Calculated properties

Q: What does mBEEF give for Au$_{2}$CuIn$_{3}$Ni$_{3}$Pd$_{3}$ [P-1, no. 2] (remark: doubtful: it includes the strain energy of another functional's geometry)?
A: The energy of formation is -0.26 eV per atom.

Task: estimate the r²SCAN+D3(BJ)-ATM+SOC result for TaWMo2 [C2/m].
Answer: volume 16.1 Å³ per atom

Q: What does DFT-PBEsol give for HfMnNiTi [P4mm, no. 99]?
A: The density of states within about 0.2 eV of the Fermi level is 0.752 states/eV per atom and the mean Fermi velocity is 3.254 10⁵ m/s.

Q: What does SevenNet-l3i5 (machine-learned potential) give for Cu2Ga2SeSTe2 [C2]?
A: The volume is 24.4 Å³ per atom.

Task: estimate the DSH result for Mg$_{3}$O$_{8}$Sn$_{2}$Zn [P-3m1, no. 164].
Answer: computed smallest direct gap 4.915 eV

Task: estimate the DFT-PBEsol result for Bi$_{2}$O$_{7}$Si$_{2}$ [C2/m, no. 12].
Answer: lowest optical phonon at the zone centre (negative if imaginary) 58.65 cm⁻¹, mean electronic relative permittivity 4.306 and long-wavelength refractive index (mean over directions) 2.075

Q: What does DFT-PBEsol give for Ag$_{4}$Ti$_{3}$ [I4/mmm, no. 139]?
A: The density of states within about 0.2 eV of the Fermi level is 0.554 states/eV per atom, the spin polarisation near the Fermi level is 6.46 %, the shear modulus (Hill average) is 52.13 GPa, the Young's modulus (Hill average) is 138.4 GPa, the elastic constant C11 is 159.9 GPa and the elastic constant C12 is 131.2 GPa.

Q: What does DFT (r2SCAN) give for Ag$_{3}$Co$_{4}$Ti [I4/mmm, no. 139] (remark: doubtful)?
A: The energy of formation is 0.23 eV per atom.

Q: What does DFT (r2SCAN) give for AgCoInPd [Pmmm, no. 47]?
A: The density of states within about 0.2 eV of the Fermi level is 0.383 states/eV per atom, the mean Fermi velocity is 6.055 10⁵ m/s, the spin polarisation near the Fermi level is -6.39 % and the largest spin moment on one atom is 1.926 μB.

Task: estimate the MACE-MPA-0 (machine-learned potential) result for MoN$_{4}$Ti$_{2}$V [P3m1, no. 156].
Answer: energy of formation -1.11 eV per atom

Task: estimate the r²SCAN0 result for AgCl$_{3}$Mg [R-3, no. 148] (+4.5% biaxial strain parallel to (0001)).
Answer: computed smallest direct gap 5.724 eV

Q: What does rMS-RPBEl give for BaMnSbSn [Cmcm, no. 63] (remark: doubtful: it includes the strain energy of another functional's geometry)?
A: The energy of formation is -0.48 eV per atom.

Task: estimate the DFT (LDA) result for AlW [Fd-3m, no. 227].
Answer: density of states within about 0.2 eV of the Fermi level 0.255 states/eV per atom and mean Fermi velocity 4.226 10⁵ m/s

Q: What does PET-OMat-S (machine-learned potential) give for SiSnSrZn$_{2}$ [I4mm, no. 107]?
A: The lowest optical phonon at the zone centre (negative if imaginary) is -47.57 cm⁻¹.

Q: What does TM give for Ba$_{2}$MnO$_{6}$Te [Fm-3m, no. 225] (remark: not the ground state)?
A: The largest spin moment on one atom is 4.442 μB.
In the lab, Ba2MnO6Te (Fm-3m) shows an ordered moment of 4.34 μB (for Mn, 2.1 K, neutron powder diffraction).

Q: What does vdW-DF-C09 give for ClLaSe [F-43m, no. 216]?
A: The lowest optical phonon at the zone centre (negative if imaginary) is 137.2 cm⁻¹.